DFT results

## trigonal Ni2Al3 [P-3m1], (10-11) surface plane, outer planes as cut: Al/Al2/Ni/Ni at depths of 0.0/0.1/1.4/1.5 Å, axes: 4.0 × 4.0 × 4.9 Å
r²SCAN+rVV10//rev-vdW-DF2 results
remark: not checked against measurements
work function: 3.71 eV

## orthorhombic IrSi [Pnma], (100) surface plane, outer planes as cut: Si/Si/Ir2/Si at depths of 0.0/0.7/1.8/2.8 Å, axes: 5.6 × 3.3 × 6.3 Å
RPBE//rev-vdW-DF2 results
remark: not checked against measurements
work function: 4.75 eV
experiment: IrSi (Pnma): work function 5.08 eV (photoemission in UHV)

## bare CoSi2(111), ending in a Si-Co-Si trilayer
RPBE on r²SCAN+rVV10 geometries results
work function: 5.06 eV

## orthorhombic Rh2Si [Pnma], (111) surface plane, outer planes as cut: Si/Rh/Rh/Si at depths of 0.0/0.1/0.3/0.4 Å, axes: 5.5 × 3.9 × 7.4 Å
RPBE//rev-vdW-DF2 results
remark: not checked against measurements
work function: 4.52 eV

## cubic RuAl [Pm-3m], (210) surface plane, outer planes as cut: Ru/Al/Ru/Al at depths of 0.0/0.7/1.3/2.0 Å
optB88-vdW//rev-vdW-DF2 results
remark: not checked against measurements
work function: 4.69 eV

## tetragonal Pt2Si [I4/mmm], (211) surface plane, outer planes as cut: Pt/Si/Pt/Pt at depths of 0.0/0.4/0.8/1.7 Å, axes: 4.0 × 4.0 × 6.0 Å
RPBE//rev-vdW-DF2 results
remark: not checked against measurements
work function: 4.71 eV
experiment: Pt2Si (I4/mmm): work function 5.6 eV (approximate mid-value of reported values)

## WSi2, (2 1 -1) face, C11b structure, unreconstructed, vicinal to (110), second lowest-energy edge termination in PBEsol at midway chemical potentials, whose least coordinated atom is Si with 5 neighbours, with 1 more Si atom per period than the crystal and its terraces would have
RPBE on rescaled PBEsol geometries results
remark: not checked against measurements
work function: 4.94 eV

## Cu(100) with Ge in a quarter of its top layer
DFT-PBEsol results
remark: the added element's arrangement is assumed
work function: 4.60 eV

## orthorhombic RhSi [Pnma], (010) surface plane, axes: 5.6 × 3.1 × 6.4 Å
RPBE//rev-vdW-DF2 results
remark: not checked against measurements
work function: 4.64 eV

## Ta(110) with Bi in a quarter of its top layer
DFT-PBEsol results
remark: the added element's arrangement is assumed
work function: 4.09 eV

## VAl3 [I4/mmm], (211) surface, outer planes as cut: Al/Al/Al/V at depths of 0.0/0.4/0.8/1.2 Å, axes: 3.8 × 3.8 × 8.3 Å
optB88-vdW//rev-vdW-DF2 results
remark: not checked against measurements
work function: 4.38 eV

## hexagonal Ru [P6_3/mmc], (10-11) surface plane, unreconstructed, terrace ending in a close pair of planes
r²SCAN+rVV10 on rescaled PBEsol geometries results
remark: not checked against measurements
work function: 5.04 eV
experiment: Ru (hcp, P63/mmc): work function 4.71 eV (298 K)